First-principles data

1. GeC (space group R3m): r2SCAN meta-GGA calculated minimum direct band gap 3.567 eV
2. ZnAs2Te (space group R3m), +1% (0001) biaxial strain, out-of-plane dimension fixed: HSE06+D3 calculated minimum direct band gap 1.105 eV, mh* (harmonic average over directions) 0.267 m_0, E_strain 1.910 meV per atom, mean in-plane stress (negative in compression) 1.305 GPa
3. CIN (space group Pmmn): PBEsol+D3(BJ)-ATM calculated band-gap energy 3.75 eV
4. niobium dicarbide (space group P6/mmm), lattice parameters set to NbB2 values: HSEsol calculated band-gap energy 0.00 eV
5. B2 TiPt (space group Pm-3m): HSE06 hybrid DFT cell volume per atom 15.7 Å3/atom; vs expt.: volume = 16.26 Å³/atom (diffraction)
6. orthorhombic iron disulfide, uniaxial [010] strain of -1.2%: HSE06 hybrid DFT calculated minimum direct band gap 2.795 eV
7. MoNi7 (space group Fm-3m): DFT (PBEsol) ΔEf 0.02 eV per atom
8. TaCu5 (space group C2/m): PET-OMat-S (machine-learned potential) frequency of the lowest Γ-point optical mode (negative values denote imaginary frequencies) 70.79 cm⁻¹